DFT results

Calculations on a (10$\bar{1}$0)-oriented trigonal NbFe$_3$Ga$_2$ surface (space group P$\bar{3}$m1, trigonal) (7.1 Å thick) with hybrid DFT (HSE06) yield a D(E) averaged from about 0.2 eV below to about 0.2 eV above E$_F$ of 0.314 states/eV per atom, a spin polarisation in the vicinity of the Fermi level of 19.27 % and a maximum site-projected spin moment of 2.913 μ_B. With DFT-PBEsol, we obtain for Cl replacing F (Cl$_\text{F}$) (site 1 of 5) in monoclinic NaHf$_2$VF$_{11}$ (space group C2/m, monoclinic) (substitution level 1/22) a total spin moment per cell of 6 μ_B and a maximum site-projected spin moment of 2.336 μ_B. With DFT (LDA), we obtain for the (11-20) surface of RuTlF6 (space group R-3m) (7.7 Å film) (remark: doubtful: it includes the strain energy of another functional's geometry) an E$_{surf}$ of 0.21 J m⁻². With DFT-PBEsol, we obtain for a (100)-oriented tetragonal TiTaSb surface (space group I4/mmm, tetragonal) (8.0 Å thick) a work function φ of 4.36 eV. Calculations on rhombohedral HgZn$_5$Te$_6$ (space group R3, rhombohedral) with DFT-PBEsol yield a calculated widest gap in the density of states around E$_F$ of 0.846 eV and a calculated gap between the highest occupied and lowest unoccupied levels of 0.846 eV. Calculations on rhombohedral In$_2$CoNiSb$_2$ (space group R3m, rhombohedral) with rev-vdW-DF2 yield a D(E) averaged from about 0.2 eV below to about 0.2 eV above E$_F$ of 0.388 states/eV per atom. With DFT-PBEsol, we obtain for K2SrZn2S4 (space group C2/m) a V/N of 24.8 Å³ per atom. Calculations on a neutral missing As atom (V$_\text{As}$) in tetragonal ordered AlP$_{0.5}$As$_{0.5}$ (space group P$\bar{4}$m2, tetragonal) (32-site supercell, all Δμ = 0 relative to the elemental phases) with DFT (LDA) (remark: doubtful: it includes the strain energy of another functional's geometry) yield a defect formation energy of 3.92 eV. With DFT (r2SCAN), we obtain for Au substituting for Ru (site 1 of 2) in Hf5Ru3 (space group P4/mmm) (1 in 12) a D(E) averaged from about 0.4 eV below to about 0.4 eV above E$_F$ of 0.664 states/eV per atom. With DFT-PBEsol, we obtain for CsRbBr2F2 (space group I4mm) a lowest q = 0 optical phonon frequency ν$_{opt}$ (minus sign if imaginary) of 38.38 1/cm. With DFT-PBEsol, we obtain for monoclinic manganese(II) carbonate (space group P2/c, monoclinic) (remark: not the ground state) a V/N of 10.5 Å³ per atom. As measured, MnCO3 (R-3c) has a volume of 10.29 Å³/atom (295 K, diffraction). Calculations on a (110)-oriented tetragonal Ta$_2$MnFe surface (space group P4/mmm, tetragonal) (8.6 Å thick) with DFT-PBEsol yield a D(E) averaged from about 0.2 eV below to about 0.2 eV above E$_F$ of 0.855 states/eV per atom, a spin polarisation in the vicinity of the Fermi level of -1.64 % and a maximum site-projected spin moment of 0.131 μ_B. Calculations on tetragonal Ag$_2$Zn$_2$Sn (space group P4/mbm, tetragonal) with PET-OMat-S (machine-learned potential) yield a V/N of 19.1 Å³ per atom. With DFT-PBEsol, we obtain for the (100) surface of Ca3Ag2F8 (space group P2/m) (20.0 Å film) an ionization potential (IP) of 5.52 eV. Calculations on P replacing N (P$_\text{N}$) (next to 2 In and 4 Sc) in orthorhombic YSc$_2$In$_3$N$_6$ (space group Pmmm, orthorhombic) (substitution level 1/12) with DFT (r2SCAN) yield an a-axis lattice constant of 3.343 Å, a cell length b of 4.727 Å, a c-axis lattice parameter of 10.06 Å, a mean dopant-site bond length (CN = 6) of 2.506 Å and a volumetric strain based on volume per atom of 5.246 %. With DFT (LDA), we obtain for a (11$\bar{2}$0)-oriented rhombohedral Pt$_2$CuZn surface (space group R$\bar{3}$m, rhombohedral) (8.3 Å thick) (remark: doubtful: it includes the strain energy of another functional's geometry) an E$_{surf}$ of 2.10 J m⁻².